Simulation summary

CoAl2O4 (cobalt aluminate) [Fd-3m], transition: Néel by HSE06 fit to orders, Monte Carlo -> antiferromagnetic ordering temperature T_N by HSE06 total-energy mapping 7 K; vs experiment: Néel temperature = 4 K (spinel, neutron diffraction)
lithium nickel aluminum oxide LiNi3AlO5 [C2/m] by HSE06 fit to orders, Monte Carlo (remark: classical, and 349 K with the quantum factor) -> antiferromagnetic ordering temperature T_N by HSE06 total-energy mapping 174 K
ZrVO4 [P2/c], transition: Néel by HSE06 fit to orders, Monte Carlo -> antiferromagnetic ordering temperature T_N by HSE06 total-energy mapping 6 K
perovskite manganese titanate, transition: Néel by HSE06 fit to orders, Monte Carlo -> antiferromagnetic ordering temperature T_N by HSE06 total-energy mapping 33 K; vs experiment: MnTiO3 (R-3): Néel temperature = 62.5 K
aluminum vanadium oxide AlVO3 [R-3], transition: Néel by HSE06 fit to orders, Monte Carlo -> antiferromagnetic ordering temperature T_N by HSE06 total-energy mapping 39 K
orthorhombic perovskite CaVO3 by HSE06 fit to orders, Monte Carlo -> antiferromagnetic ordering temperature T_N by HSE06 total-energy mapping 62 K
bismuth iron aluminum oxide Bi2Fe2Al2O9 [Pbam], couplings: orders-hse06, transition: Néel, kelvin: 300 by HSE06 fit to orders, Monte Carlo (remark: classical, and 33 K with the quantum factor) -> antiferromagnetic ordering temperature T_N by HSE06 total-energy mapping 23 K
inverse trirutile Cr2WO6 [P4_2/mnm], transition: Néel by HSE06 fit to orders, Monte Carlo -> antiferromagnetic ordering temperature T_N by HSE06 total-energy mapping 43 K; vs experiment: Néel temperature = 44.9 K (from the specific heat, on a polycrystal)